According to rev-vdW-DF2, Cu3GeO4 in Cm has a volume per atom of 11.2 Å³/atom. At the DFT (PBE) level, a two-dimensional crystal of Sn2HfSSe5 (remark: doubtful) shows an electron affinity (EA) of 5.64 eV. At the DFT (LDA) level, HgZnSTe in R3m shows a stiffness matrix element C44 of 15.92 GPa, a Poisson's ratio ν_H in the Hill approximation of 0.373, a polycrystalline longitudinal sound velocity of 3.780 km s⁻¹, a transverse wave speed c_T in a polycrystalline solid of 1.703 km s⁻¹ and a Debye temperature from elastic wave velocities of 194.7 K. At the Stillinger-Weber (force field) level, Hg3Cd3SSe5 in P3m1 shows a lowest optical-branch frequency at the BZ center (negative for an imaginary mode) of 27.27 cm-1. At the PET-OMat-S (machine-learned potential) level, Nb3IrSi4 in Pm shows a lowest optical-branch frequency at the BZ center (negative for an imaginary mode) of 64.57 cm-1. At the r2SCAN+rVV10 level, La2BeSb2Se in P-6m2 shows a theoretical E_gap of 0.60 eV. At the DFT (PBEsol) level, Al2TlKCl8 in Cmmm shows a theoretical lowest direct bandgap of 3.733 eV. According to DFT (PBEsol), VWS3Te in P3m1 (remark: doubtful: it includes the strain energy of another functional's geometry) has a ΔH_f of -0.68 eV per atom. At the DFT (PBEsol) level, Zr2PbBaO6 in I4mm (ε_[100] = +1%, uniaxial) shows an elastic strain energy of 0.835 meV/atom and a longitudinal stress in uniaxial tension (+) or compression (−) of 2.018 GPa. At the DFT (r2SCAN) level, ordered RuGe0.75Si0.25 in R3 shows a unit-cell edge length a of 6.849 angstrom, a unit-cell parameter c of 8.278 angstrom, a mass per unit volume of 9.632 g/cc and a mean distance to the closest neighbouring atom of 2.425 angstrom. According to DFT (PBEsol), Li2SnWSe6 in R3 has a ΔH_f of -0.50 eV per atom. According to DFT (PBEsol), AlY2ScO6 in R3 has a volume per atom of 12.0 Å³/atom. According to PBE+D3(BJ), In4PAsSb2 in Cm (+3% biaxial strain in the (001) plane, other dimensions held) (remark: doubtful) has a mean density of states in a window of roughly ±0.2 eV centred on E_F of 0.043 states/eV per atom. At the PBE+D3(BJ) level, HgPBr in Cm ((001) in-plane biaxial strain of -1.5%) shows a mean density of states in a window of roughly ±0.2 eV centred on E_F of 0.144 states/eV per atom, an elastic strain energy of 4.168 meV/atom and a half-trace of the in-plane stress tensor (compression negative) of -1.592 GPa. According to CHGNet 0.3.0 (machine-learned potential), TiMnO4 in Cmmm ((100) in-plane biaxial strain of +2.4%, no out-of-plane cell relaxation) has an elastic strain energy of 13.85 meV/atom and a half-trace of the in-plane stress tensor (compression negative) of 8.931 GPa. According to DFT (PBE), Nb2BiK3O9 in P4mm has a theoretical E_gap of 0.00 eV. According to DFT (PBEsol), NiCoFe2 in R-3m (remark: doubtful) has a spin polarisation of the electronic states near the Fermi level of -45.37 %. In the lab, InAs (Fm-3m) shows a bulk modulus of 40.6 GPa (6-coordinate, high-pressure phase). At the PET-OMat-S (machine-learned potential) level, rock-salt InAs in Fm-3m shows an incompressibility of 64 GPa. According to DFT (LDA), SnMn6GeC2 in P4/mmm (remark: doubtful: the average over energy may be far from the value at the Fermi level itself, and can even change the other way) has a mean density of states in a window of roughly ±0.2 eV centred on E_F of 0.776 states/eV per atom and a spin polarisation of the electronic states near the Fermi level of -40.36 %. Experiment gives unstrained SiO2 (P6222) a volume of 13.23 Å³/atom (diffraction). According to non-SCC DFTB (tight binding), SiO2 in P6_222 (ε_[1-100] = -0.75%, uniaxial) has a volume per atom of 13.0 Å³/atom. According to MACE-MPA-0 (machine-learned potential), CoNi7Si4 in P-3m1 (at 15 GPa) has a volume per atom of 10.2 Å³/atom. According to DFT (PBE), Y2BAlN4 in Pmm2 has a mass per unit volume of 4.464 g/cc, a mean distance to the closest neighbouring atom of 1.848 angstrom, a unit-cell edge length a of 3.315 angstrom, a length of lattice vector b of 4.878 angstrom, a unit-cell parameter c of 6.249 angstrom and a mean distance d_avg of the 3 nearest atoms from the B site of 1.733 angstrom. According to DFT (PBEsol), SrSn2As2 in R-3m (remark: without LO-TO splitting) has a highest phonon wavenumber at q = 0 (without LO–TO splitting) of 191 cm-1. At the DFT (PBE) level, SnIn4Ag2 in I4mm ((100) in-plane biaxial strain of +0.8%) shows a mean density of states in a window of roughly ±0.2 eV centred on E_F of 0.431 states/eV per atom. In experiments on TiMgO3 (R-3), the static permittivity is 18.2 (microwave dielectric measurement). At the DFT (PBE) level, ilmenite-type TiMgO3 shows a low-frequency dielectric constant of 19.8. At the DFT (r2SCAN) level, Al9CdMnMo in P-6m2 shows a total magnetic moment per atom of 0.21 μ_B/atom. At the DFT (LDA) level, GeC3O8 in C2 (ε_[100] = +3%, uniaxial) shows a hole conductivity effective mass (directional harmonic mean) of 1.944 m_e. At the PBE+D3(BJ) level, ordered GaTe0.5Se0.5 in R3m (ε_[1-100] = +2.25%, uniaxial) shows a volume per atom of 27.5 Å³/atom. According to DFT (PBEsol), CsCl-type AlRu (remark: without LO-TO splitting) has a highest phonon wavenumber at q = 0 (without LO–TO splitting) of 323 cm-1. According to rSCAN, a two-dimensional crystal of BiSbSeTe2 (remark: doubtful) has an electron affinity (EA) of 4.57 eV. At the DFT (PBEsol) level, HfCu3RbSe4 in P-43m shows a theoretical lowest direct bandgap of 1.314 eV. According to DFT (PBEsol), Cd2Be2Se3Te in P3m1 has a stiffness matrix element C13 of 37.55 GPa, a stiffness matrix element C33 of 131.6 GPa, a stiffness matrix element C44 of 17.33 GPa, a Poisson's ratio ν_H in the Hill approximation of 0.328, a polycrystalline longitudinal sound velocity of 4.024 km s⁻¹ and a transverse wave speed c_T in a polycrystalline solid of 2.037 km s⁻¹.